We ran HSE06 on Mg1 Ni1 O4 Pt1 (space group Imma) and found that its largest atomic moment is 1.70 μB, its magnetisation is 0.00 T and its lead of parallel spins over the best other order is -85 meV per magnetic atom. We ran r2SCAN+U on Fe4 Li4 Mo1 O10 (space group C2/m) and found that its largest atomic moment is 3.98 μB, its magnetisation is 1.14 T and its lead of parallel spins over the best other order is -36 meV per magnetic atom. When Mn5 O8 (space group C2/m) is calculated with PBE+U, the largest atomic moment is 4.13 μB, the magnetisation is 1.53 T and the lead of parallel spins over the best other order is 15 meV per magnetic atom. As measured, it has an ordered moment of 3.8 μB (for Mn, 9 K, neutron powder diffraction). We ran r2SCAN+U on KBaCrF6 (space group F-43m) (remark: the magnetic order is undecided) and found that its largest atomic moment is 2.38 μB, its magnetisation is 0.00 T and its lead of parallel spins over the best other order is 0.0 meV per magnetic atom.